r2SCAN+rVV10 predicts that rhombohedral Hf3SnO8 (R-3m, No. 166) (at p = 15 GPa) (remark: doubtful) has an electron effective mass m* of 0.97 m0. DFT (PBEsol) gives tetragonal Pb2ScO3F (P4/nmm, No. 129) an electron effective mass m* of 0.45 m0. r2SCAN+D3(BJ) gives monoclinic GeIBr2 (C2/m, No. 12) (at p = 3 GPa) an electron effective mass m* of 0.64 m0. DFT (PBEsol) predicts that rhombohedral Cd2AlBiO6 (R3, No. 146) has an electron effective mass m* of 0.14 m0. PBEsol+D3(BJ) gives tetragonal Bi2O2Se (I4/mmm, No. 139) (under uniaxial strain of -1.5% in the [100] direction) (remark: doubtful: the result may have an error that comes from the set-up or the analysis) an electron effective mass m* of 0.16 m0. In the lab, unstrained Bi2O2Se (tetragonal anti-ThCr2Si2 type, I4/mmm) shows an electron mass of 0.17 m_e (single crystal, in the basal plane, Shubnikov-de Haas). r2SCAN meta-GGA gives Ca2Ta2O7 (Fd-3m) an electron effective mass m* of 0.71 m0. mBJ gives rhombohedral Ag3AsSe3 (R3c, No. 161) ((0001)-plane biaxial strain: +1.5%) (remark: doubtful) an electron effective mass m* of 0.48 m0. r2SCAN+D3(BJ) gives triclinic HgAlBr4 (P-1, No. 2) an electron effective mass m* of 1.39 m0. LAK gives tetragonal BiTaO4 (I4_1/amd, No. 141) an electron effective mass m* of 0.52 m0. TASK predicts that AlO (Imm2) (-1% biaxial strain in the (010) plane) (remark: doubtful) has an electron effective mass m* of 0.61 m0. mBJ gives orthorhombic Na2NiO2 (Immm, No. 71) ((100) biaxial strain, ε_∥ = -1.5%, ε_⊥ = 0) an electron effective mass m* of 2.08 m0. HSE06+D3 gives monoclinic C5H8Te3 (C2/c, No. 15) (at p = 4 GPa) an electron effective mass m* of 0.53 m0. r2SCAN meta-GGA predicts that monoclinic Ba4SbBr5 (C2/m, No. 12) has an electron effective mass m* of 0.77 m0. SCAN+rVV10 predicts that Na2SnI4 (Cmmm) has an electron effective mass m* of 0.44 m0. HSE06+D3 gives 3R-MoS2 ([11-20], [0001] shear strain component = +2.25%) (remark: doubtful) an electron effective mass m* of 0.60 m0. When MoS2 (P63/mmc) is measured, the electron mass is 0.85 m_e (approximate, electron-doped surface layer, density of order 1e13 cm-2, ARPES). r2SCAN meta-GGA gives hexagonal ordered NaSe0.5S0.5 (P6_3mc, No. 186) ((10-10)-plane biaxial strain: -1.6%) an electron effective mass m* of 0.44 m0. r2SCAN meta-GGA gives monoclinic Al5N3As2 (C2, No. 5) an electron effective mass m* of 0.30 m0. r2SCAN meta-GGA predicts that Mg2HfGeO6 (R3) (+2.4% uniaxial strain along [0001]) has an electron effective mass m* of 0.48 m0. HSE06+D3(BJ) gives monoclinic TeOI2 (P2_1/c, No. 14) (at p = 1 GPa) an electron effective mass m* of 0.87 m0. LAK predicts that monoclinic Li2SnGeS4 (Cm, No. 8) ((100) biaxial strain, ε_∥ = -1.5%, ε_⊥ = 0) (remark: doubtful) has an electron effective mass m* of 0.57 m0. rVV10 predicts that triclinic C18H10Cl2 (P-1, No. 2) (remark: doubtful) has an electron effective mass m* of 4.19 m0. r2SCAN+rVV10 gives trigonal SnPtS4 (P-3m1, No. 164) an electron effective mass m* of 0.54 m0. HISS gives litharge (PbO) ([100], [001] shear strain component = +2.25%) an electron effective mass m* of 0.33 m0. r2SCAN meta-GGA gives triclinic MnC18N5H16O4 (P-1, No. 2) (remark: doubtful) an electron effective mass m* of 5.32 m0. DFT-LDA predicts that Al6As5Sb (Pm) (remark: doubtful) has an electron effective mass m* of 0.24 m0. TM predicts that trigonal MgCd2HgSe4 (P3m1, No. 156) has an electron effective mass m* of 0.08 m0. BLYP gives Tl2TaSCl5 (I4mm) (remark: doubtful) an electron effective mass m* of 1.80 m0. DFT-LDA gives rhombohedral RbTaCl6 (R-3m, No. 166) (remark: doubtful: the result may owe much to the strain of another method's geometry) an electron effective mass m* of 1.99 m0. EV93 gives rhombohedral SrB2PbO6 (R-3, No. 148) an electron effective mass m* of 0.93 m0. r2SCAN meta-GGA gives orthorhombic Ca2Al2O5 (Ima2, No. 46) (at p = 8 GPa) an electron effective mass m* of 0.52 m0. r2SCAN meta-GGA gives oxide argyrodite Li6PO5Br ((001)-plane biaxial strain: +0.5%) an electron effective mass m* of 0.56 m0. DFT (PBEsol) gives GaAl6Sb4As3 (R3m) (-1.5% biaxial strain in the (0001) plane) an electron effective mass m* of 0.08 m0.